Computed values

zircon-type HfSiO₄, F_O–N_O complex / HSE06 (remark: F_O–N_O(+5) may not be converged; the host may rearrange around F_O–N_O(+5)) / charge-state transition level (5+/3+) referenced to the VBM: 0.48 eV / charge-state transition level (5+/3+) under the CBM: 6.76 eV
Sr₂BiScO₆ in P2₁/c, No. 14, Sc_Bi / DD-RSH-CAM / charge-state transition level (0/2-) referenced to the VBM: 2.24 eV / charge-state transition level (0/2-) under the CBM: 2.77 eV
BiSbS₃ in Pnma, No. 62, (101) face, top layer S, then S, from the bulk band edges / HSE06 / ionization potential (IP): 6.5 eV
NiTe₂ in Pa3̄, No. 205 / r2SCAN / volume per atom: 23 Å^3/atom [experiment: NiTe2 (P-3m1): volume = 22.94 Å³/atom (diffraction)]
BaMg2Sb2 in P-3m1 / r²SCAN+rVV10 / volume per atom: 32 Å^3/atom [experiment: volume = 31.92 Å³/atom (diffraction)]
CdInAsS in R3m, S vacancy / r²SCAN+rVV10 with HSE06 band edges / ZPL position for hole capture by a center of charge +1: 0.54 eV / E_rel (h⁺ capture at q = +1): 0.76 eV / ⟨ħω⟩ (h⁺ capture, initial q = +1): 10 meV / lower limit on the Huang–Rhys factor for hole capture by a center of charge +1: 73.9 / classical barrier for nonradiative hole capture in charge state +1: 0.02 eV
Ni₂SiO₄ in Fd3̄m, No. 227 / r²SCAN+U / theoretical energy gap: 3.7 eV
β-HfMo2O8 in C2/c, O vacancy, site 8f at 0.13 0.46 0.66 / HSE06 (remark: further charges may be stable) / charge-state transition level (2+/+) referenced to the VBM: 2.47 eV / charge-state transition level (2+/+) under the CBM: 1.90 eV
V3Ir2Pt in P4/mmm, (100) surface, ending in Ir2Pt over 3 V and, on the other side, ending in 3 V over Ir2Pt / r2SCAN / average surface energy: 2.83 J/m2 / isotropic part of the mean tensile surface stress: 0.8 N/m
MnAuSn in F4̄3m, No. 216, (111) face, top layer Mn, then Au / r2SCAN / WF: 4.0 eV
SnO(SO₄) in C2/c, No. 15, (110) face, top layer O, then OS / r2SCAN / offset of occupied surface levels above the VB edge: 0.59 eV / mean in-plane tensile surface stress: 0.7 N/m
ZrGe₂ in Cmcm, No. 63, (010) face, top layer Ge, then Zr / r2SCAN / WF: 4.2 eV
YCrO₄F in C2/m, No. 12, (100) face, top layer O, then F and Cr, from the bulk band edges / r2SCAN / electron affinity: 6.9 eV
ScPSe₃ in R3̄, No. 148 / r²SCAN+rVV10 / E_exf: 17.8 meV Å⁻² / exfoliation energy: 65 meV per atom / single-layer electronic density of states at the Fermi energy: 0.44 per eV per atom / monolayer work function: 4.29 eV / vertical distance between the top and bottom atoms of a layer: 3.35 Å
BiFeIrO₆ in P3̄1c, No. 163, (101̄0) face, top layer BiO₂ (out of BiIrO₄), then IrO₂ (out of BiIrO₄) and 2 O / r2SCAN / displacement of surface oxygen atoms away from the middle of the slab: -0.27 Å / displacement of surface bismuth atoms away from the middle of the slab: -0.01 Å
MgO in Fm-3m, C migration by the interstitial mechanism, rock-salt, charge 0, unpaired electrons: 2 / r2SCAN / barrier to long-range migration in three dimensions: 2.91 eV